Calculated properties

FeCoBi₂O₆ (space group R3); PBEsol; density 9.161 g/cm3; mean distance to the closest neighbouring atom 2.006 angstrom; lattice parameter a 5.447 angstrom; unit-cell parameter c 13.31 angstrom; mean bond length between the Co site and its 6 nearest neighbours 1.914 angstrom
fluorite TiO₂ (space group Fm3̄m); PBEsol; density 4.849 g/cm3; mean distance to the closest neighbouring atom 2.071 angstrom; lattice parameter a 4.783 angstrom; mean bond length between the Ti site and its 8 nearest neighbours 2.071 angstrom; vs lab value: TiO2 (tetragonal): density = 4.23 g/cm³ (298 K)
Nd2O2Te (space group P-3m1); PBEsol; density 7.413 g/cm3; mean distance to the closest neighbouring atom 2.487 angstrom; lattice parameter a 3.961 angstrom; unit-cell parameter c 7.388 angstrom; mean bond length between the Te site and its 6 nearest neighbours 3.213 angstrom
NbZrSr₂O₆ (space group P4/mmm); PBEsol; density 5.589 g/cm3; mean distance to the closest neighbouring atom 2.192 angstrom; lattice parameter a 4.072 angstrom; unit-cell parameter c 8.161 angstrom; mean bond length between the Nb site and its 6 nearest neighbours 2.024 angstrom
MgGe₃O₄ (space group I4mm); rev-vdW-DF2; density 4.377 g/cm3; mean distance to the closest neighbouring atom 2.018 angstrom; lattice parameter a 5.199 angstrom; unit-cell parameter c 8.595 angstrom; mean bond length between the Ge site and its 4 nearest neighbours 2.076 angstrom
NaCr₃N (space group P4̄m2); PBEsol; density 5.074 g/cm3; mean distance to the closest neighbouring atom 2.139 angstrom; lattice parameter a 3.963 angstrom; unit-cell parameter c 4.022 angstrom; mean bond length between the Na site and its 12 nearest neighbours 2.817 angstrom
BaPbF2Br2 (space group R-3m); PBE; density 4.963 g/cm3; mean distance to the closest neighbouring atom 2.901 angstrom; lattice parameter a 4.391 angstrom; unit-cell parameter c 32.61 angstrom; mean bond length between the Br site and its 7 nearest neighbours 3.482 angstrom
wurtzite HgSe; PBEsol; density 7.979 g/cm3; mean distance to the closest neighbouring atom 2.661 angstrom; lattice parameter a 4.348 angstrom; unit-cell parameter c 7.106 angstrom; mean bond length between the Hg site and its 4 nearest neighbours 2.663 angstrom; vs lab value: HgSe (tiemannite, F-43m): density = 8.239 g/cm³ (calculated from X-ray cell)
Al₂CoRu (space group Fm3̄m); PBE; density 7.028 g/cm3; mean distance to the closest neighbouring atom 2.542 angstrom; lattice parameter a 5.869 angstrom; mean bond length between the Ru site and its 8 nearest neighbours 2.542 angstrom
AgLi₃ (space group Fm3̄m); PBEsol; density 3.310 g/cm3; mean distance to the closest neighbouring atom 2.757 angstrom; lattice parameter a 6.368 angstrom; shortest interatomic distance involving Ag 2.757 angstrom; vs lab value: a = 6.515 Å (X-ray powder diffraction)
Zn₂SSe (space group P4̄m2); PBE; density 4.603 g/cm3; mean distance to the closest neighbouring atom 2.399 angstrom; lattice parameter a 3.951 angstrom; unit-cell parameter c 5.588 angstrom; shortest interatomic distance involving Zn 2.378 angstrom
Ga₄P₃As (space group P4̄m2); PBE; density 4.307 g/cm3; mean distance to the closest neighbouring atom 2.401 angstrom; lattice parameter a 3.937 angstrom; unit-cell parameter c 11.11 angstrom; mean bond length between the Ga site and its 4 nearest neighbours 2.409 angstrom
Cu2Mn2AsPb (space group P4mm); PBEsol; density 9.011 g/cm3; mean distance to the closest neighbouring atom 2.594 angstrom; lattice parameter a 3.904 angstrom; unit-cell parameter c 6.277 angstrom; mean bond length between the Pb site and its 9 nearest neighbours 2.743 angstrom
As4SeS (space group P-3m1); rev-vdW-DF2; density 5.251 g/cm3; mean distance to the closest neighbouring atom 2.580 angstrom; lattice parameter a 3.706 angstrom; unit-cell parameter c 21.84 angstrom; mean bond length between the As site and its 6 nearest neighbours 2.799 angstrom
spinel Co₃O₄, uniaxial [001] strain of -1.5%; PBE (remark: doubtful); density 6.181 g/cm3; mean distance to the closest neighbouring atom 1.891 angstrom; distance from cobalt to the closest atom in its first coordination shell 1.875 angstrom; distance from cobalt to the furthest atom in its first coordination sphere 1.934 angstrom; ⟨ε_⊥⟩ 0.663 %; vs lab value: unstrained Co3O4 (spinel, Fd-3m): density = 6.07 g/cm³
Pb₂TaCGe₂ (space group P3m1); PBEsol; density 9.322 g/cm3; mean distance to the closest neighbouring atom 2.387 angstrom; lattice parameter a 3.552 angstrom; unit-cell parameter c 12.27 angstrom; average first-shell bond length around the Pb site 2.251 angstrom
Pd₂LiSi (space group Fm3̄m); r2SCAN; density 7.998 g/cm3; mean distance to the closest neighbouring atom 2.557 angstrom; lattice parameter a 5.904 angstrom; mean bond length between the Si site and its 8 nearest neighbours 2.557 angstrom; vs lab value: a = 5.906 Å (Heusler L21, 300 K, powder XRD)
AlGaAg₂S₄ (space group Fmm2); PBE; density 4.168 g/cm3; mean distance to the closest neighbouring atom 2.367 angstrom
HfGeSi₂O₈ (space group I4̄m2); PBE; density 5.806 g/cm3; mean distance to the closest neighbouring atom 1.707 angstrom; lattice parameter a 6.425 angstrom; unit-cell parameter c 6.031 angstrom; mean bond length between the Ge site and its 8 nearest neighbours 2.133 angstrom
ScTe (space group Fm3̄m); PBEsol; density 5.889 g/cm3; mean distance to the closest neighbouring atom 2.898 angstrom; lattice parameter a 5.795 angstrom; shortest interatomic distance involving Sc 2.898 angstrom; vs lab value: ScTe (hexagonal, P63/mmc): density = 5.65 g/cm³ (298 K)
MnTiPb₂O₆ (space group P4/mmm); PBE; density 8.435 g/cm3; mean distance to the closest neighbouring atom 2.098 angstrom; lattice parameter a 3.935 angstrom; unit-cell parameter c 7.797 angstrom; mean bond length between the Pb site and its 12 nearest neighbours 2.774 angstrom
MgTe (space group Fm3̄m); PBE; density 4.736 g/cm3; mean distance to the closest neighbouring atom 2.986 angstrom; lattice parameter a 5.973 angstrom; shortest interatomic distance involving Mg 2.986 angstrom; vs lab value: MgTe (wurtzite, P63mc): density = 3.85 g/cm³
Zn2AlTaO6 (space group Fm-3m); PBEsol; density 6.673 g/cm3; mean distance to the closest neighbouring atom 2.013 angstrom; lattice parameter a 7.564 angstrom; mean bond length between the Zn site and its 12 nearest neighbours 2.675 angstrom
InBN₂ (space group Amm2); rev-vdW-DF2; density 5.317 g/cm3; mean distance to the closest neighbouring atom 1.651 angstrom; lattice parameter a 5.752 angstrom; lattice constant b 2.816 angstrom; unit-cell parameter c 17.78 angstrom; mean bond length between the In site and its 3 nearest neighbours 2.140 angstrom